According to r2SCAN meta-GGA, BaHfSb2O8 (space group C2/m) (-1.5% biaxial strain in the (001) plane) has an energy difference ΔE with respect to the unstrained lattice of 2.816 meV/atom and an average in-plane stress (σxx + σyy)/2 (tensile > 0) of -1.555 GPa.

At the r2SCAN+D3(BJ) level, C₇H₁₀O₅ (space group P2₁, monoclinic) (pressure: 1 GPa) (remark: doubtful: two programs disagree under rVV10) shows a lattice constant b of 7.548 Å and a volumetric strain of -6.314 %.

According to r2SCAN meta-GGA, PdTiGe (space group Pnma, orthorhombic) ((100) in-plane biaxial strain of -0.5%) has a D(E) averaged from about 0.4 eV below to about 0.4 eV above EF of 0.403 states/eV per atom, an energy difference ΔE with respect to the unstrained lattice of 0.740 meV/atom and an average in-plane stress (σxx + σyy)/2 (tensile > 0) of -1.468 GPa.

At the PBEsol+SOC level, WGaF6 (space group F-43m) shows a theoretical bandgap of 0.00 eV.

According to PET-OMat-S (machine-learned potential), Al4GaAs5 (space group I-4) has an elastic Debye temperature θD of 368.8 K.

According to r2SCAN+rVV10, ZnRu₄Ni₂Hf (space group Amm2, orthorhombic) (biaxially strained by -2.25% in the (001) plane, cell otherwise fixed) has a D(E) averaged from about 0.2 eV below to about 0.2 eV above EF of 0.838 states/eV per atom, an energy difference ΔE with respect to the unstrained lattice of 24.44 meV/atom and an average in-plane stress (σxx + σyy)/2 (tensile > 0) of -13.63 GPa.

At the PET-OMAD-S (machine-learned potential) level, Al₅Zn₃Sr₂ (space group P4̄m2, tetragonal) ((110) in-plane biaxial strain of -3%) shows a V/N of 19.8 Å³ per atom.

According to GGA-PBEsol, Be₂Cd₂SeTe₃ (space group P3m1, trigonal) has an E_form of -0.29 eV per atom.

According to rev-vdW-DF2, 1T-VTe2 (space group P-3m1) (no spin) has a V/N of 24.5 Å³ per atom. In the lab, VTe2 (C2/m) shows a volume of 24.47 Å³/atom (diffraction).

According to GGA-PBEsol, Al₄Fe₃Mn (space group P4/mmm, tetragonal) has a shear modulus (VRH average) of 105.9 GPa, a VRH-averaged elastic modulus E of 265.1 GPa, a stiffness matrix element C11 of 273.7 GPa, a stiffness matrix element C12 of 125.5 GPa, a stiffness matrix element C13 of 138.0 GPa and a stiffness matrix element C33 of 252.3 GPa.

At the GGA-PBEsol level, CaRbSbCl₆ (space group P312, trigonal) shows a B0 of 13 GPa.

At the GGA-PBEsol level, Zn4SSe2Te (space group Pmm2) (at 1 GPa) shows a lowest optical phonon frequency at Γ (imaginary shown as negative) of 56.46 cm^-1.